{"compound": "Zr₃₇N₃₈", "space_group": "R3̄, #148", "method": "r²SCAN", "magnetization M [μB per atom]": 0.00}
{"compound": "La₆PtGa₂", "space_group": "P6̄2m, #189", "system": "(101̄0)-oriented surface", "method": "r²SCAN", "WF [eV]": 2.55}
{"compound": "NaDyO₂", "space_group": "Fd3̄m, #227", "method": "r2SCAN+rVV10, without spin-orbit coupling, averaged at 300 K, over all directions", "average effective mass of holes [m0]": 4.73}
{"compound": "Mn", "space_group": "I-43m", "method": "r²SCAN", "average volume per atom [Å3/atom]": 14.3, "measured": "volume 12.21 Å³/atom (298 K, diffraction)"}